Computed values

Compound	Symmetry	System	Theory	Remark	Result	measured
MAX-phase Ti₂CGe	-	-	DFT (r2SCAN)	-	volume 13.3 Å³/atom	-
CsZnPS₄	I4̄, tetragonal	-	DFT (PBEsol)	doubtful: the cell is unstable against strain in DFT	elastic constant C11 49.85 GPa; elastic constant C12 21.33 GPa; elastic constant C13 23.74 GPa; elastic constant C33 25.67 GPa; elastic constant C44 -114.3 GPa	-
MoP	P-6m2	+1.6% uniaxial strain along [0001]	DFT (PBEsol)	-	lattice constant a 3.190 Å; lattice constant c 3.223 Å; density 7.419 g/cm³; mean distance to the nearest neighbour 2.447 Å; shortest distance from P to its first shell of neighbours 2.447 Å; longest distance from P to its first shell of neighbours 2.447 Å	unstrained MoP (P-6m2): a = 3.22, c = 3.19 Å, density 7.2 g/cm³ (X-ray)
molybdenum zirconium titanium nitride (MoZrTiN₃)	I4mm, tetragonal	-	DFT (PBEsol)	-	bulk modulus 282 GPa	-
ZrVN2	R-3m	-	vdW-DF2	-	density of states within about 0.2 eV of the Fermi level 0.519 states/eV per atom; mean Fermi velocity 4.027 10⁵ m/s	-
alpha-Sn	Fd3̄m, cubic	-	GFN1-xTB (tight binding)	-	volume 34.4 Å³/atom	volume 34.19 Å³/atom (diffraction)
beta-cristobalite SiO₂	I4̄2d, tetragonal	(110)-plane biaxial strain: -4.5%	BKS (force field)	-	volume 15.2 Å³/atom	unstrained SiO2 (P3221): volume 12.56 Å³/atom (diffraction)
ordered Ga₀.₅In₀.₅As	I4̄2d, tetragonal	-	SevenNet-0 (machine-learned potential)	-	volume 26.6 Å³/atom	-